Computed values

Task: estimate the HSE06 hybrid DFT result for Mg2Al in P63/mmc (remark: doubtful: it includes the strain energy of another functional's geometry).
Answer: formation enthalpy 0.05 eV/atom

In experiments on PdCu (Pm-3m), the formation enthalpy is -25.3 kJ/mol.
Q: What does DFT-LDA give for β-PdCu?
A: The formation enthalpy is -0.11 eV/atom.

Q: What does r2SCAN meta-GGA give for In$_2$CN$_2$O$_2$ in P6$_3$/mmc?
A: The formation enthalpy is -0.84 eV/atom.

Q: What does MS-B86bl give for NaInTiF6 in P312?
A: The formation enthalpy is -2.81 eV/atom.

Q: What does DFT-LDA give for ordered Ba$_{0.5}$Sr$_{0.5}$ScTe$_3$ in Cm (remark: doubtful: it includes the strain energy of another functional's geometry)?
A: The formation enthalpy is -1.21 eV/atom.

Task: estimate the r2SCAN meta-GGA result for Co$_2$RhNi$_3$Sc$_6$ intermetallic in Immm.
Answer: formation enthalpy -0.50 eV/atom

Task: estimate the OFR2 result for ordered In$_{0.25}$Ga$_{0.25}$Al$_{0.5}$N in P$\bar{4}$2m.
Answer: formation enthalpy -0.93 eV/atom

Task: estimate the optB88-vdW result for the ruthenium aluminum silicide Ru$_6$AlSi in P4/mmm.
Answer: formation enthalpy 0.06 eV/atom